Calculated properties

We ran GGA-PBEsol on In4PAs2Sb (space group #160) and found that its volume is 29 Å³/atom.
When HfSi (space group #225) is calculated with PET-OMAD-S (machine-learned potential), the volume is 19 Å³/atom. In the lab, HfSi (Pnma) shows a volume of 16.97 Å³/atom (diffraction).
When Ti5Ta (space group #2) is calculated with r²SCAN, the volume is 17 Å³/atom.
When TaNbCo6 (space group Fm-3m) is calculated with r2SCAN+rVV10, the volume is 12 Å³/atom.